Simulation summary

Calculations on orthorhombic chromium niobate (CrNbO₄) in Cmmm, orthorhombic (spins alternating (001) planes) with PBEsol+U (remark: doubtful: it includes the strain energy of another functional's geometry) yield an E − E(FM start) of 2.13 meV per Cr atom.

Calculations on tetragonal BaPb₂Sn₃O₉ in P4/mmm, tetragonal (+4.5% uniaxial strain along [110], other dimensions held) with PBEsol yield an average distance from each atom to its closest neighbor of 2.231 Å, a shortest bond length from O to its first coordination sphere of 2.031 Å and a first-shell O bond distance (max.) of 2.093 Å.

Calculations on rhombohedral InGaO₃ in R-3, rhombohedral (-0.8% uniaxial strain along [1-100]) with PBEsol yield an E(ε) − E(0) of 0.461 meV/atom and a uniaxial stress σ (positive in tension) of -1.653 GPa.

With SevenNet-0+D3(BJ) (machine-learned potential), we obtain for alpha-bismuth trifluoride (started as Fm-3m) a total-energy difference E − E_Pnma of 230.2 meV/atom.

Calculations on low quartz (silica) (+0.5% biaxial strain in the (0001) plane) with Vashishta (force field) yield an E(ε) − E(0) of 0.150 meV/atom and an average of the two in-plane principal stresses (tension taken as positive) of 0.383 GPa.

Calculations on LaCeBr6 in P-6 (+3% uniaxial strain along [0001], other dimensions held) with PBE yield an average distance from each atom to its closest neighbor of 3.111 Å, a shortest bond length from La to its first coordination sphere of 3.118 Å and a first-shell La bond distance (max.) of 3.249 Å.

With PBEsol, we obtain for In2Ga3AlP6 in P3m1 a calculated minimum direct band gap of 0.767 eV.

Calculations on a free-standing 2D crystal of germanium phosphide (GeP) (+1.2% biaxial strain in its plane) with GLLB-SC yield a calculated E_gap of 2.5 eV.

Calculations on potassium nitrate phase IV in Pnma, orthorhombic (+2% biaxial strain in the (001) plane) with LDA yield a mean atomic volume of 14 Å³/atom. As measured, unstrained KNO3 (Pnma) has a volume of 15.96 Å³/atom (298 K, diffraction).

With r²SCAN+D3(BJ), we obtain for orthorhombic metatelluric acid (H₂TeO₄) in P2₁2₁2₁, orthorhombic a first-shell H bond distance (max.) of 1.005 Å.

Calculations on orthorhombic MoWO₅ in Amm2, orthorhombic with PBEsol yield a density ρ of 6.550 g cm⁻³, an average distance from each atom to its closest neighbor of 1.892 Å, a lattice parameter a of 3.780 Å, a length of lattice vector b of 3.719 Å, a unit-cell parameter c of 12.98 Å and a ⟨d_NN⟩ (Mo site, 5-fold coordination) of 1.921 Å.

With PBEsol, we obtain for trigonal TiNbCN in P3m1, trigonal a formation enthalpy of -0.9 eV per atom.

Calculations on monoclinic ordered In₀.₈Ga₀.₂P₀.₈As₀.₂ in Cm, monoclinic with PBEsol yield a mean atomic volume of 25 Å³/atom.

With PBE, we obtain for tetragonal ordered NaReAs₀.₅P₀.₅ in P4mm, tetragonal (-1.5% biaxial strain in the (001) plane) a (001) out-of-plane strain of 1.242 %.

Calculations on a free-standing 2D crystal of TaSnSe₄ (+3% uniaxial strain along a shortest lattice vector) with PBEsol yield a lateral strain ε_lat (in-plane) of -0.639 %.

Calculations on tetragonal BaPbTi₂O₆ in I4mm, tetragonal (+1.6% biaxial strain in the (001) plane) with LDA yield a calculated E_gap of 1.9 eV.

With PBEsol, we obtain for Hg5Se4Te in I-4m2 (-2% uniaxial strain along [001]) a mean atomic volume of 30 Å³/atom.

With TPSS, we obtain for rhombohedral ordered In₀.₅Ga₀.₅S₀.₅Se₀.₅ in R3m, rhombohedral a calculated minimum direct band gap of 0.872 eV.

With LDA, we obtain for trigonal ordered Mg₀.₅Zn₀.₅O in P3m1, trigonal (P3m1 order with 50% unlike pairs) a mean atomic volume of 11 Å³/atom.

With r2SCAN, we obtain for monoclinic RuCoIr₂Si₈ in P2/m, monoclinic a mean atomic volume of 14 Å³/atom.

Calculations on CaInGe in P-62m (on the lattice of CaCdGe) with r2SCAN yield an average distance from each atom to its closest neighbor of 2.858 Å and a ⟨d_NN⟩ (In site, 12-fold coordination) of 3.180 Å.

Calculations on a free-standing 2D crystal of ordered InTe₀.₂₅S₀.₇₅ with PBE (remark: doubtful) yield a CBM depth below vacuum of 3.8 eV.

With PBE, we obtain for hexagonal TaW₂N₃ in P-62c, hexagonal a mean atomic volume of 11 Å³/atom.

With PBE+D3(BJ), we obtain for tetragonal ordered Cd₀.₂₅Hg₀.₇₅Br₂ in P-42m, tetragonal (+2% biaxial strain in the (001) plane) a calculated E_gap of 1.4 eV.

Calculations on GaAs in P63/mmc with GFN1-xTB (tight binding) yield a polycrystalline shear modulus in the Voigt-Reuss-Hill approximation of 15.98 GPa, a modulus of elasticity (Hill average) of 44.34 GPa and a ΔE relative to the ZB phase of 258.1 meV/atom. In experiments on GaAs (F-43m), the Young's modulus is 117 GPa. In experiments on GaAs (phase not stated), the shear modulus is 46.6 GPa (isotropic average).

Calculations on TaC in P-6m2 (on the lattice of TaN) with LDA (VWN) yield a density of electronic states g(E) within roughly 0.2 eV on either side of the Fermi level of 0.709 states/eV per atom and a mean carrier speed at the Fermi energy of 4.210 10⁵ m/s.

Calculations on trigonal Si₃Ge₂Sn in P3m1, trigonal with revPBE+SOC yield a mean atomic volume of 24 Å³/atom.

With r2SCAN, we obtain for monoclinic SnGeSi₄ in Cm, monoclinic (remark: doubtful: the gap is so narrow that the bands may be crossed or inverted) a calculated E_gap of 0.1 eV.

Calculations on Sc2PbSnO6 in Pmn21 with MACE-MPA-0 (machine-learned potential) yield a mean atomic volume of 13 Å³/atom.

With PBE, we obtain for tetragonal ordered HgSe₀.₂₅Te₀.₇₅ in I-42m, tetragonal (remark: doubtful: it includes the strain energy of another functional's geometry) a formation enthalpy of -0.2 eV per atom.

With PBE+D3, we obtain for orthorhombic ZnSnPAs in I2₁2₁2₁, orthorhombic (remark: doubtful: it includes the strain energy of another functional's geometry) a formation enthalpy of -0.2 eV per atom.

With PBE, we obtain for monoclinic PtPdSe₂S₂ in P2₁/c, monoclinic (+1.6% biaxial strain in the (001) plane) (remark: doubtful: it relaxed to a cell whose proportions differ from the given one's by over 8%) a mean atomic volume of 24 Å³/atom.